## ordered Mg0.5Zn0.5Te (space group Cm), Ag-on-Mg substitution (Ag_Mg) (site 1 of 2), doped with 12.5% silver
GGA-PBE results
lattice constant a: 14.83 angstrom
unit-cell edge length b: 4.456 angstrom
length of lattice vector c: 7.806 angstrom
avg. dopant–NN distance (4 neighbors): 2.787 angstrom
relative change in mean atomic volume: -0.507 %

## EuGe2-type strontium digermanide
r²SCAN0 results
calculated max. energy gap near EF: 1.050 eV
calculated electronic gap between occupied and empty levels: 1.050 eV

## ordered WSe0.5Te1.5 (space group C2/m)
HSE06@PBE results
calculated Eg (direct): 1.424 eV

## alpha-silicon nitride
GGA-PBEsol results
lattice constant a: 7.795 angstrom
length of lattice vector c: 5.650 angstrom
experiment: a = 7.748, c = 5.618 Å (α, 298 K)

## ordered Sn0.5Ge0.5Bi2Te4 (space group C2/m), atomically thin sheet, 1-layer slab
HSE06@PBE results
conduction band minimum below the vacuum level: 4.08 eV

## Te2Se(100) surface (space group C2), film 7.2 angstroms in thickness
r²SCAN results
conduction band minimum below the vacuum level: 4.01 eV

## galena (lead sulfide)
PET-OMAD-S (machine-learned potential) results
vL (polycrystal): 3.354 km/s
transverse elastic wave velocity in the polycrystal: 1.808 km/s
θD^el: 203.5 K
experiment: longitudinal speed of sound = 3460 m/s (NaCl type), transverse speed of sound = 1910 m/s (NaCl type), Debye temperature = 227 K (200 K, calorimetric)

## hafnium digermanide (space group Cmcm)
vdW-DF results
calculated bandgap: 0.00 eV
experiment: band gap = 0 eV (a metal, no gap)

## TaAsBr (space group R3m)
DFT-LDA results
remark: doubtful: it includes the strain energy of another functional's geometry
ΔEf: -0.50 eV atom⁻¹

## ZrO2 (space group P42/nmc), (100) surface, 5.4 Å film
HSE03 results
ionisation energy: 5.75 eV

## WC-type molybdenum mononitride
GGA-PBE results
ΔEf: -0.34 eV atom⁻¹
experiment: MoN (phase not stated): formation enthalpy = -17 kcal/mol

## LiBiCl2Br2 (space group Cmmm), neutral antisite Br on the Cl sublattice (Br_Cl), supercell size: 24 atoms
PBE+D3(BJ) results
calculated max. energy gap near EF: 2.285 eV
calculated electronic gap between occupied and empty levels: 2.285 eV

## AgHf2N3 (space group R-3m)
PET-OMAD-S (machine-learned potential) results
polycrystalline shear modulus in the Voigt-Reuss-Hill approximation: 80.31 GPa
Young's modulus (Voigt–Reuss–Hill average): 210.7 GPa
elastic tensor component C11: 316.4 GPa
elastic tensor component C12: 131.4 GPa
elastic tensor component C13: 104.3 GPa
elastic tensor component C33: 366.8 GPa

## Si2CGe(100) surface (space group Pmn21), film 11.7 angstroms in thickness
GGA-PBEsol results
mean density of states in a window of roughly ±0.2 eV centred on EF: 0.098 states/eV per atom

## RuZnB4(110) surface (space group Pmm2), film 9.8 angstroms in thickness
GGA-PBEsol results
E_vac − EF: 4.22 eV

## InGa2As3 (space group P3m1), (11-20) surface, 4.1 Å film
GGA-PBEsol results
ionisation energy: 5.23 eV

## Hf4Zr2C3N3 (space group Cm), neutral vacancy on the N sublattice (V_N) (site 3 of 3), 24-atom host supercell, chemical potentials taken from the elemental phases
DFT-LDA results
remark: doubtful: it includes the strain energy of another functional's geometry
defect formation enthalpy ΔHf: 4.35 eV

## B8AsP3Sb4 (space group I-4m2)
GGA-PBEsol results
ΔEf: 0.13 eV atom⁻¹

## Zr3Al(0001) surface (space group P63/mmc), film 10.0 angstroms in thickness
WC results
mean density of states in a window of roughly ±0.2 eV centred on EF: 1.519 states/eV per atom

## ordered Mg0.5Zn0.5O (space group P3m1), Fe-on-Zn substitution (Fe_Zn), substitution level 1/9
AM05 results
remark: doubtful: it includes the strain energy of another functional's geometry
substitution energy E_sub: 1.68 eV

## HfSi2GeO8 (space group P-1)
PW91 results
remark: doubtful: it includes the strain energy of another functional's geometry
ΔEf: -2.57 eV atom⁻¹

## FeTeS (space group P21/c)
GGA-PBE results
polycrystalline shear modulus in the Voigt-Reuss-Hill approximation: 70.07 GPa
Young's modulus (Voigt–Reuss–Hill average): 173.7 GPa
Voigt-Reuss-Hill Poisson ratio ν_VRH: 0.239
vL (polycrystal): 5.444 km/s
transverse elastic wave velocity in the polycrystal: 3.188 km/s
θD^el: 406.9 K

## GaPN2O(010) surface (space group Cm), film 13.2 angstroms in thickness
MACE-MPA-0 (machine-learned potential) results
surface energy σ: 1.62 J/m2

## molybdenum, W on a lattice site (W_Mo), doped with 12.5% tungsten
r²SCAN+rVV10 results
mean density of states in a window of roughly ±0.4 eV centred on EF: 0.573 states/eV per atom

## Fe3CoPdNi (space group Amm2)
GGA-PBEsol results
magnetic moment per atom: 1.77 μ_B/atom

## Ru2Pt2NiAl5(110) surface (space group P4mm), film 4.4 angstroms in thickness
GGA-PBE results
mean density of states in a window of roughly ±0.2 eV centred on EF: 0.806 states/eV per atom

## bismuth telluroiodide (space group P3m1), atomically thin sheet, 2-layer
r²SCAN+D3(BJ) results
hole effective mass mh* harmonically averaged over directions: 0.861 m_e

## L12 Ag3In
PW91 results
remark: doubtful
mean density of states in a window of roughly ±0.2 eV centred on EF: 0.316 states/eV per atom

## ordered Zr0.5Ti0.5O2(010) surface (space group P2/c), film 11.0 angstroms in thickness
HSE results
calculated bandgap: 4.37 eV
experiment: bulk Zr0.5Ti0.5O2 (alloy, Pbcn): band gap = 3.65 eV (diffuse reflectance at room temperature)

## ordered Sr0.2Ca0.8S (space group R-3m), Br-on-S substitution (Br_S) (site 2 of 3), substitution level 1/15
r²SCAN+D4 results
calculated max. energy gap near EF: 2.861 eV
calculated electronic gap between occupied and empty levels: 0.000 eV

## ordered Al1.5Ga0.5O3 (space group Cm), neutral vacancy on the Al sublattice (V_Al) (site 1 of 3), supercell size: 30 atoms
GGA-PBEsol results
total magnetization of the cell: 3 Bohr magnetons
maximum site-projected spin moment: 0.469 Bohr magnetons

## RuCo5Ni(010) surface (space group Cm), film 3.8 angstroms in thickness
GGA-PBE results
E_vac − EF: 4.40 eV